When Na2RbPS4 [I-42m, tetragonal] is calculated with SOGGA, the static dielectric constant is 7.4.
When NaSr2AcTe2Se2 [P2/m, monoclinic] (ε_[010] = +3%, uniaxial) is calculated with r2SCAN meta-GGA, the static dielectric constant is 14.5.
When Cu2CdTiS4 [I-42m, tetragonal] is calculated with DFT (PBEsol) (remark: doubtful), the static dielectric constant is 14.7.
When Li4CuNBrCl [Imm2, orthorhombic] ((010) in-plane biaxial strain of +0.5%) is calculated with DFT (PBEsol) (remark: doubtful), the static dielectric constant is 9.4.
We ran PBEsol+D3(BJ) on zinc-blende GaN [F-43m] (+4.5% shear strain between [110] and [001]) and found that its static dielectric constant is 10.3. When unstrained GaN (zincblende, F-43m) is measured, the static permittivity is 9.4 (300 K).
When RbAcTe2 [P6_3/mmc, hexagonal] is calculated with r2SCAN meta-GGA, the static dielectric constant is 10.7.
When AcInSe2 [P2_1/m, monoclinic] is calculated with DFT (PBEsol), the static dielectric constant is 26.8.
We ran r2SCAN meta-GGA on Cs2KRbCa4Sb4 [I4mm, tetragonal] (ε_[100] = -1.5%, uniaxial) and found that its static dielectric constant is 11.0.
When MgCdAl4O8 [F-43m] is calculated with PBEsol+D4, the static dielectric constant is 8.7.
We ran DFT (PBEsol) on SrTiF6 [R-3m, rhombohedral] ((0001) in-plane biaxial strain of -1.5%) and found that its static dielectric constant is 20.2.
When RbK2LaCl6 [R3, rhombohedral] (ε_[0001] = +4.5%, uniaxial) is calculated with r2SCAN meta-GGA, the static dielectric constant is 5.1.
When CdZnSeTe [I2_12_12_1, orthorhombic] is calculated with DFT (PBEsol) (remark: doubtful), the static dielectric constant is 11.8.
We ran DFT (PBEsol) on BaTaNO2 [P4mm, tetragonal] (remark: doubtful) and found that its static dielectric constant is 48.5. Measurements on BaTaNO2 (alloy, Pm-3m) find a static permittivity of 220 (film, low-frequency dielectric measurement).
When Pb2Sb2O7 [C2/m, monoclinic] is calculated with SOGGA, the static dielectric constant is 14.6.
We ran DFT (PBEsol) on cubic CsYbCl3 (ε_[110] = +2.4%, uniaxial) and found that its static dielectric constant is 9.8.
We ran DFT (PBEsol) on ordered Ga0.25Al0.75As [Pmm2, orthorhombic] and found that its static dielectric constant is 12.4.
We ran r2SCAN+D3(BJ)-ATM on 8H-SiC [P63mc] (+3% uniaxial strain along [1-100]) and found that its static dielectric constant is 10.0. In the lab, unstrained SiC (phase not stated) shows a static permittivity of 9.7 (298 K).
When Ca3BeN2O [P4/mmm] is calculated with DFT (PBEsol), the static dielectric constant is 16.3.
We ran r2SCAN meta-GGA on MgLa2TiO6 [C2/m, monoclinic] (uniaxially strained by +2.4% along [001], zero transverse strain) and found that its static dielectric constant is 39.9. In experiments on unstrained La(Mg0.5Ti0.5)O3 (alloy), the static permittivity is 27.6 (ceramic, at 7.1 GHz).
When LiTa2NbO8 [Cm, monoclinic] is calculated with DFT (PBEsol), the static dielectric constant is 24.2.
We ran DFT (PBEsol) on Na3Sr3P2Sb [P-62m] (remark: doubtful) and found that its static dielectric constant is 20.2.
When Cd2In3GaO8 [R-3m, rhombohedral] is calculated with DFT (PBEsol) (remark: doubtful), the static dielectric constant is 11.8.
We ran r2SCAN meta-GGA on RbLi2YCl6 [R-3, rhombohedral] (at 2 GPa) and found that its static dielectric constant is 6.6.
We ran DFT (PBEsol) on NaIrS2 [R-3m, rhombohedral] (remark: doubtful) and found that its static dielectric constant is 13.4.